Computed values

Formula & Space group & System & Method & Remark & Volume [Å³/atom] & lab value \\
\hline
α-FeF$_{3}$ & - & - & DFT-LDA & doubtful: it relaxed to a cell whose proportions differ from the given one's by over 8% & 11.3 & volume 12.98 Å³/atom (diffraction) \\
NiPbC & No. 216 & - & BLYP & - & 17.4 & - \\
WMoSe$_{4}$ & No. 187 & +3.6% (0001) biaxial strain & SevenNet-0+D3(BJ) (machine-learned potential) & - & 21.0 & - \\
hcp Cd & - & - & AM05 & - & 21.2 & volume 21.59 Å³/atom (diffraction) \\